Computed values

compound; space group; system; method; calculated lowest direct band-gap energy E_dir [eV]; experiment
ordered AlAs₀.₅Sb₀.₅; P4̄m2; -; DFT-LDA; 0.661; -
Ca₄CCl₄; I4/mmm; -; PBE0@PBE; 2.373; -
LiNbO₃; Pna2₁; (001) plane strained biaxially by +2.4%; rSCAN; 3.328; unstrained LiNbO3 (R3c): smallest direct gap = 4.0 eV (single crystal, 298 K, direct transition)
ordered PbS₀.₅Se₀.₅; -; 2D sheet; GGA-PBE; 1.452; -
ordered Mg₀.₅Zn₀.₅O; R3m; (0001) plane strained biaxially by -1.6%; HSE06@PBE; 3.378; Mg0.5Zn0.5O (alloy, P63mc): band gap = 4.5 eV (film)
ordered In₀.₅Ga₀.₅Te; -; 2D sheet; HSEsol; 2.038; -
Sc₄YB₂N₇; Cm; -; GGA-PBE; 0.836; -
ordered Rb₂K₀.₅Na₀.₅AuO; P4/mmm; -; HSE03; 1.240; -
TiSiC2; Cm; at 6 GPa; HSE06+D3(BJ); 1.688; -
SbAsN₂; -; 2D sheet, +1.5% equibiaxial in-plane strain; LAK; 2.293; -
ordered Sc₀.₇₅In₀.₂₅N; Cmmm; -; GW (G₀W₀@PBEsol); 1.773; -
ordered Sn₀.₇₅Ge₀.₂₅O; Cm; -; DFT-LDA; 1.575; -